First-principles data

[PBEsol] Al4Sb3P (space group P-43m): bulk modulus = 60 GPa
[PBEsol] BeO (space group P42/mnm): bulk modulus = 206 GPa [expt.: BeO (wurtzite (B4), P63mc): bulk modulus 249 GPa (300 K, ultrasonic)]
[PBEsol] ordered ZnSe0.5Te0.5 (space group P-4m2, #115), -1.2% (001) biaxial strain: bulk modulus = 60 GPa
[PET-OMAD-S (machine-learned potential)] ordered YAs0.5P0.5 (space group P4/mmm, #123): bulk modulus = 78 GPa
[PET-OMAD-S (machine-learned potential)] LuAu2 (space group I4/mmm): bulk modulus = 109 GPa
[r²SCAN] TiMoC (space group I41md): bulk modulus = 203 GPa
[PBEsol] Ga2AlAs3 (space group I-4m2): bulk modulus = 70 GPa
[PBEsol] AlIn2N3 (space group P-3m1, #164): bulk modulus = 202 GPa
[LDA] CuLi2Sb (space group F-43m, #216): bulk modulus = 67 GPa
[PET-OMAD-S (machine-learned potential)] CaCd3O4 (space group Pm-3m): bulk modulus = 130 GPa
[PBEsol] alpha-CsCl (space group Pm-3m): bulk modulus = 19 GPa [expt.: bulk modulus 18 GPa (cubic, polycrystal, 293 K)]
[SevenNet-l3i5 (machine-learned potential)] ZrHfCN (space group P3m1, #156): bulk modulus = 237 GPa
[PET-OMAD-S (machine-learned potential)] Al2CoRu (space group P4/mmm, #123): bulk modulus = 191 GPa
[MACE-MPA-0 (machine-learned potential)] ordered Cs0.5Rb0.5O3Br (space group R3m, #160) (remark: doubtful: it relaxed to a cell whose proportions differ from the given one's by over 8%): bulk modulus = 14 GPa
[PBE] ZnLa (space group Pm-3m, #221), using the YZn cell parameters: bulk modulus = 83 GPa
[PBE] Li5Ba (space group P6/mmm, #191): bulk modulus = 12 GPa
[PET-OMAD-S (machine-learned potential)] ordered ScSb0.75P0.25 (space group Pm-3m, #221): bulk modulus = 73 GPa
[SevenNet-l3i5 (machine-learned potential)] GaYN2 (space group P3m1, #156): bulk modulus = 124 GPa
[PET-OMAD-S (machine-learned potential)] TaP (space group I41md): bulk modulus = 202 GPa [expt.: bulk modulus 225 GPa (synchrotron XRD in a diamond anvil cell)]
[PBEsol] MgO (space group Fm-3m): bulk modulus = 158 GPa [expt.: bulk modulus 159.9 GPa (periclase, single crystal, 298 K, isothermal, ultrasonic interferometry)]
[PET-OMat-S (machine-learned potential)] Al2Ta3HfC2 (space group P3m1, #156): bulk modulus = 173 GPa
[PET-MAD-S 1.6 (machine-learned potential)] ordered Hf0.5Ti0.5N (space group P4/nmm, #129): bulk modulus = 228 GPa
[r²SCAN] TaSiC2 (space group P-4m2, #115): bulk modulus = 205 GPa
[PET-OMAD-S (machine-learned potential)] AlB5N6 (space group P31m, #157): bulk modulus = 329 GPa
[PBEsol] antifluorite Mg2Ge: bulk modulus = 53 GPa [expt.: bulk modulus 54.6 GPa (Voigt average from measured stiffnesses)]
[MACE-MPA-0 (machine-learned potential)] AlIrTi (space group I4mm, #107): bulk modulus = 170 GPa
[PET-OMAD-S (machine-learned potential)] ScZr3N4 (space group Pm-3m, #221): bulk modulus = 237 GPa
[PET-OMAD-S (machine-learned potential)] ordered In0.5Ga0.25Al0.25As (space group P-42m, #111): bulk modulus = 59 GPa
[PBEsol] YAg2In (space group Fm-3m): bulk modulus = 90 GPa
[r²SCAN] AlRu2Mo (space group Fm-3m, #225): bulk modulus = 262 GPa
[r²SCAN] VWC2 (space group P-6m2, #187): bulk modulus = 343 GPa
[PBEsol] Hg2MgTe3 (space group P3m1, #156): bulk modulus = 40 GPa